Calculated properties

NiNbO4(001) slab [P2/c], 9.9 Å thick film by DFT-r2SCAN → largest spin moment on one atom 0.855 μB
tantalum nitride, (11-20) surface slab, approximately 9 Å thick, with V on the outermost Ta sites by DFT-PBEsol (remark: doubtful) → largest spin moment on one atom 1.163 μB
Ba2Mn2OSe2F2(100) slab [I4/mmm], 8.5 Å thick film by AM05 → largest spin moment on one atom 4.350 μB
Ge3N4 [P31c], neutral Ge vacancy (site 1 of 2), 28-atom cell by DFT-r2SCAN (remark: doubtful) → largest spin moment on one atom 0.791 μB
ScCrFeCoO6 [R3] by PBEsol+U → largest spin moment on one atom 4.294 μB
chromium silicon telluride, free-standing 2D crystal by LDA+U → largest spin moment on one atom 3.519 μB
MnNiCl4, free-standing 2D crystal by r²SCAN+rVV10 → largest spin moment on one atom 4.397 μB
NiO8ICl [R3] by DFT-r2SCAN → largest spin moment on one atom 1.662 μB
rocksalt nickel oxide by DFT-r2SCAN (remark: not the ground state) → largest spin moment on one atom 1.694 μB [measured: ordered moment = 2.2 μB (for Ni, 300 K, magnetic X-ray scattering)]
Ge2MoCrTe6 [R3], free-standing 2D crystal, thickness 1 layer by DFT-PBE → largest spin moment on one atom 3.167 μB
manganese pyrovanadate(010) slab [C2/m], 12.8 Å thick film by DFT (LDA) → largest spin moment on one atom 4.009 μB
scheelite-type lead tungstate [I41/a], Cl replacing O, sublattice concentration 1/16 by DFT-PBEsol (remark: doubtful) → largest spin moment on one atom 0.281 μB
Ba2MnSnO6 [P-3m1] by DFT-PBE → largest spin moment on one atom 2.740 μB
CaHf2O5 [Cmcm], N replacing O (next to 2 Ca and 2 Hf), sublattice concentration 1/20 by DFT (LDA) (remark: doubtful) → largest spin moment on one atom 0.501 μB
ferroelectric LiTaO3 [R3c], neutral Ta-on-Li antisite, 40-atom cell by DFT-PBEsol (remark: doubtful) → largest spin moment on one atom 0.386 μB
Bi2FeAlO6 [R3] by LDA+U (remark: not the ground state) → largest spin moment on one atom 4.100 μB